Zn3V4(PO4)6 (P-1): theory against experiment

Volume
- lab: 10.95 Å³/atom (diffraction)
- calculated, r2SCAN+U: 11.01 Å³/atom